Calculated properties

YSc2N3(100) surface in P21/m, No. 11, 5.6 Å thin film
functional: HSE06
mean distance to the nearest neighbour: 2.068 Å
distance between the film's outermost nuclei: 4.336 Å
shortest distance between two atoms: 1.998 Å

FeRhSe2 in P-4m2, No. 115, isolated sheet, 2L
functional: rev-vdW-DF2
density of states within about 0.2 eV of the Fermi level: 0.443 states/eV per atom

Mg6GaSn in P4/mmm, No. 123, neutral interstitial carbon, 32-site supercell
functional: r2SCAN
largest shift of a host atom: 0.127 Å

MoNiP in Pnma, No. 62, chromium dopant on a molybdenum site, substituted fraction x = 1/8
functional: LDA
remark: doubtful: it includes the strain energy of another functional's geometry
substitution energy: 0.37 eV

SnSSe in Pmc21, No. 26
functional: HSE06+D3(BJ)
calculated band gap: 1.34 eV
observed: SnSSe (alloy, P-3m1): band gap 1.59 eV (nanostructure, diffuse reflectance)

RbKPdC2 in P3m1, B substituting for C (site 2 of 2), 1 in 12
functional: HSE06
calculated gap between filled and empty levels: 0.000 eV

Y2Ga3Al3 in R-3m
functional: MACE-MPA-0 (machine-learned potential)
remark: without LO-TO splitting
highest zone-center phonon frequency: 311 cm-1

Mo3S4Te2 in Cm, No. 8
functional: LDA
volume: 19.4 Å³/atom